Calculated properties

At the DFT-PBEsol level, Sn4CdHgSe2Te4 (C2) shows an average distance from Hg to its 6 nearest neighbors of 3.060 Å and an average distance from Cd to its 6 nearest neighbors of 2.979 Å. According to r²SCAN+D3(BJ), a (100)-oriented surface of CCOC (Ca2CuO2Cl2) (I4/mmm) (film 9.6 angstroms in thickness) has an electronic DOS in a window of about ±0.2 eV centered on the Fermi energy of 0.147 states/eV per atom. At the DFT (r2SCAN) level, neutral Ag on the Sc site (8-fold site) in Sc4PdAg3 intermetallic (P4/mmm) (32-atom simulation cell) shows an electronic DOS in a window of about ±0.4 eV centered on the Fermi energy of 0.771 states/eV per atom. According to DFT-PBEsol, Mn4Co3CuZn8 (Fmmm) has an atomic volume of 12 Å3/atom. According to DFT (r2SCAN), Ca on the Sc site (site 1 of 2) in yttrium scandium antimonide (YSc3Sb4) (Cmmm) (1/12 substitution) has a substitutional energy of 0.5 eV. According to PBEsol+SOC, Cu on the Si site in scheelite-type zirconium orthosilicate (1/4 substitution) has a total magnetization of the cell of 0.999 μ_B, a largest atomic spin magnetic moment of 0.309 μ_B and a largest orbital moment magnitude on any atom of 0.024 μ_B. According to hybrid DFT (HSE06), Co2Ag3Cu (P3m1) has a calculated band gap Eg of 0.0 eV. At the SOGGA level, Co on the Mn site in HfMnPd6 intermetallic (P63/mmc) (1/4 substitution) shows an electronic DOS in a window of about ±0.4 eV centered on the Fermi energy of 0.775 states/eV per atom, a spin polarization around the Fermi energy of -1.56 %, a total magnetization of the cell of 14.62 μ_B and a largest atomic spin magnetic moment of 3.808 μ_B. At the DFT-PBEsol level, a (100)-oriented surface of yttrium iridium gallium silicide (YIr2GaSi) (P4/nmm) (film 4.1 angstroms in thickness) (remark: doubtful) shows an electronic DOS in a window of about ±0.2 eV centered on the Fermi energy of 0.382 states/eV per atom. According to DFT-PBEsol, the (11-20) surface of MgZrSe2 (P63/mmc) (9.3 Å film) has a surface energy γ of 1.2 J/m². According to r²SCAN+SOC, BaSbAs(11-20) (P3m1) (film 14.4 angstroms in thickness) (remark: doubtful: it includes the strain energy of another functional's geometry) has a surface energy γ of 0.2 J/m². At the GAM level, Br on the S site (site 4 of 6) in TlSbP2S6 (P21) (1/24 substitution) shows a calculated widest DOS gap near the Fermi level EF of 1.534 eV and a calculated energy separation between the highest filled and lowest empty states of 0.000 eV. Experimentally, undoped TlSbP2S6 (P21) has a band gap of 2.34 eV (powder, diffuse reflectance). According to v2-sregTM, a (110) film of Sr2MgAu (about 8 Å thick (on the ordered crystal's own axes)) has a WF of 2.7 eV. At the DFT (r2SCAN) level, a neutral Se-on-Sc antisite (site 2 of 3) in Sc5AsSe4 (Immm) (30-atom cell) shows a mean outward displacement of first-shell atoms from the defect site of 0.237 Å and a greatest distance moved by any host atom of 0.594 Å. According to hybrid DFT (HSE06), neutral Mg on the Ag site in BaMg6Ag2 intermetallic (P4/mmm) (relative to the pure elements, supercell of 36 atoms) (remark: doubtful: it includes the strain energy of another functional's geometry) has a formation enthalpy of 0.5 eV. At the r²SCAN+rVV10 level, calcium cobalt nickel arsenide (Ca2CoNi3As4) (C222) shows an electronic DOS in a window of about ±0.4 eV centered on the Fermi energy of 0.465 states/eV per atom, a spin polarization around the Fermi energy of -8.38 % and a largest atomic spin magnetic moment of 1.505 μ_B.